| compound | symmetry | system | functional | remark | net magnetization [μB/atom] | experimental value |
|---|---|---|---|---|---|---|
| TiFe$_{4}$Ir | F-43m, #216 | ↑↑↓↓ spin order | HSE06 | - | 0.13 | - |
| UCoP$_{2}$ | P4/nmm, #129 | uniaxially strained by +1% along [001] | r2SCAN | - | 0.65 | - |
| Co$_{2}$B | Fddd, #70 | AFM, alternating (100) planes | vdW-DF2 | - | 0.00 | Co2B (I4/mcm): net moment 0.54 μB/atom (at a low temperature, by magnetometry, on a single crystal) |
| NpAlGa | P6/mmm, #191 | - | PBEsol | - | 1.17 | - |
| CaFe$_{2}$Si$_{2}$ | I4/mmm, #139 | uniaxially strained by -1% along [001] | r2SCAN | - | 0.81 | - |
| BaLaMn$_{2}$S$_{5}$ | P4/mmm, #123 | biaxially strained by +1.5% in the (001) plane | OFR2 | - | 0.99 | - |
| TiTe$_{3}$ | P4/mmm, #123 | - | r2SCAN+SOC | - | 0.49 | - |
| VTe$_{2}$ | R3m, #160 | at p = 0.5 GPa | optPBE-vdW | - | 0.31 | - |
| ordered MnClBr$_{0.5}$I$_{0.5}$ | Cm, #8 | parallel spin configuration | LDA | - | 1.67 | - |
| NbMn$_{8}$Co$_{3}$ | P3m1, #156 | - | PBEsol | - | 0.31 | - |
| GdNbO$_{4}$ | I4$_{1}$/a, #88 | - | PBE0 | - | 1.17 | - |
| FeV$_{2}$Si$_{2}$ | P4/mbm, #127 | - | LDA | - | 0.28 | - |
| BiGa$_{2}$FeO$_{6}$ | R3, #146 | - | r2SCAN | not the ground state | 0.50 | - |
| CoPtCu$_{3}$Al$_{3}$ | P4mm, #99 | - | MS2 | - | 0.09 | - |
| MnWP$_{2}$ | P6$_{3}$/mmc, #194 | - | PBEsol | - | 0.38 | - |
| U$_{2}$Ni$_{2}$In | P4/mbm, #127 | biaxially strained by +0.8% in the (001) plane | PBEsol | - | 0.44 | - |